DFT results

The (0001) surface of Sc2VRe3 in R-3m was studied in r²SCAN, where its work function φ equals 2.66 eV. BeSiO<sub>3</sub> in Ibam, No. 72 was studied in PBE0, where its magnetic moment equals 0.00 Bohr magnetons per atom. Ba<sub>13</sub>Au<sub>14</sub>Bi<sub>14</sub> in P-3, No. 147 was studied in r²SCAN, where its B<sub>0</sub> equals 42 GPa. Within LDA against the same mixture relaxed again, LaBiO in P4/nmm, No. 129 (compare: mixture) is found to have a LDA energy relative to the mixture of competing phases of 25 meV per atom. H<sub>i</sub> in SrPt<sub>5</sub>Ge<sub>2</sub> in Immm, No. 71 was studied in r²SCAN, where its binding energy of a single interstitial H atom equals -0.06 eV, its change in cell volume induced by one extra hydrogen atom equals 4.1 Å³ and its total magnetic moment of the cell with one extra H atom relative to the pristine cell equals 0.00 μB. Within derived from a search for surface states (r²SCAN), SrSi<sub>4</sub>O<sub>9</sub> in P-6c2, No. 188 (remark: a learned potential puts a cut that couldn't be used 0.57 J/m² lower) is found to have a surface band gap as a percentage of the bulk gap at the semi-local level of 63 %. Within the study of doping limits (r²SCAN+rVV10, against HSE06's band edges), Si<sub>3</sub>AsP<sub>2</sub> in C2/m, No. 12 is found to have a p-type Fermi level limit above E<sub>v</sub> of -0.32 eV, an n-type doping limit below the conduction band minimum of -0.37 eV and a larger of the n-type and p-type doping limits of -0.32 eV. HfTa<sub>2</sub>C in R-3m, No. 166 was studied in r²SCAN, where its mean atomic volume equals 15.9 A^3/atom. Within r²SCAN+D4, LaTe<sub>3</sub> (lanthanum tritelluride) in Cmcm, No. 63 is found to have a formation energy per atom of -1.25 eV per atom. As measured, ScIr3B (Pm-3m) has a volume of 12.79 Å³/atom (diffraction). Within GGA-PBEsol, ScIr3B in Pm-3m is found to have a mean atomic volume of 13.8 A^3/atom. Within r²SCAN+rVV10, Cs<sub>6</sub>Ta<sub>5</sub>NbBrF<sub>35</sub> in P1, No. 1 is found to have a B<sub>0</sub> of 17 GPa. Within r²SCAN, the CaNd<sub>2</sub>Os<sub>3</sub>Si<sub>9</sub> (001) surface in Cmmm, No. 65 is found to have a surface energy of 1.05 J/m^2. the Mo<sub>2</sub>ZnSi<sub>2</sub> (211) surface in P4/mbm, No. 127 was studied in r²SCAN, where its surface energy equals 1.74 J/m^2. Within r²SCAN, WPtAg in I4mm, No. 107 is found to have a modulus of rigidity of 74 GPa and a Young's modulus of elasticity of 197 GPa. Within r²SCAN, BaLaAu3Zn in P21/m is found to have a crystal density of 9.93 g/cc, a formation energy with respect to competing phases of -10 meV per atom, a cohesive energy of 3.73 eV per atom and a density of states at the Fermi energy of 0.64 per eV per atom. Within r²SCAN, the ThMnNi<sub>4</sub> (110) surface in Cmmm, No. 65 (remark: on the Ni side of (110), next to Mn and Ni) is found to have a r²SCAN co-adsorption energy of adjacent N<sub>2</sub> fragments of -1.11 eV. the AlIrO<sub>3</sub> (0001) surface in P6<sub>3</sub>/mmc, No. 194 was studied in r²SCAN, where its surface energy equals 2.00 J/m^2. Within r²SCAN, interstitial Li in Nb9VO25 in I-4 is found to have a change in cell volume induced by one extra lithium atom of 5.0 Å³ and a total magnetic moment of the cell with one extra Li atom relative to the pristine cell of 0.00 μB. the Y<sub>2</sub>Mn<sub>2</sub>B<sub>7</sub>C (140) surface in Pmc2<sub>1</sub>, No. 26 was studied in r²SCAN, where its work function φ equals 3.71 eV. Ta<sub>8</sub>W<sub>7</sub>Au<sub>6</sub> in I4/mmm, No. 139 was studied in r²SCAN, where its magnetic moment equals 0.00 Bohr magnetons per atom. Within r²SCAN, CaCu3Ti4O12 in Im-3 is found to have a formation energy per atom of -2.58 eV per atom. Within r²SCANh, Ca<sub>4</sub>ZnO<sub>5</sub> in I4, No. 79 is found to have a computed E<sub>g</sub> of 4.77 eV. Within r²SCAN+rVV10, Bi13Te12Se4Cl8 in R-3m is found to have a B<sub>0</sub> of 24 GPa. Experiment gives Ba3(BO3)P (P63/mmc) a volume of 22.13 Å³/atom (diffraction). Within r²SCAN, Ba<sub>3</sub>(BO<sub>3</sub>)P in P6<sub>3</sub>/mmc, No. 194 is found to have a mean atomic volume of 22.4 A^3/atom. Within r²SCAN, Ca<sub>4</sub>SiS<sub>2</sub> in Cmmm, No. 65 is found to have a mean atomic volume of 28.3 A^3/atom. Within HSE, CsY<sub>2</sub>CuTe<sub>2</sub>Se<sub>2</sub> in P3m1, No. 156 is found to have a computed smallest valence-to-conduction band separation at the same k-point of 1.48 eV and a computed fundamental gap including spin–orbit effects of 0.91 eV. Within r²SCAN, Pt<sub>2</sub>B in P-3m1, No. 164 is found to have a B<sub>0</sub> of 226 GPa. Within r²SCAN, the fcc actinium (110) surface is found to have a surface energy of 0.68 J/m^2. PbGe<sub>7</sub>O<sub>16</sub> in P1, No. 1 was studied in r²SCAN, where its mean atomic volume equals 15.3 A^3/atom. Within r²SCAN, a neutral In vacancy in Zr5Ni2Pt3In3Sb2 in C2 (In-rich) is found to have a ΔE<sub>f</sub> of 3.09 eV. Within r²SCAN, LiPd<sub>3</sub>H<sub>4</sub> in Pm-3m, No. 221 is found to have a crystal density of 8.33 g/cc, a formation energy with respect to competing phases of 28 meV per atom, a cohesive energy of 3.12 eV per atom and a density of states at the Fermi energy of 0.27 per eV per atom. Within r²SCAN, the B<sub>14</sub>O (10-14) surface in R3m, No. 160 (remark: may be polar) is found to have a surface energy of 1.79 J/m^2.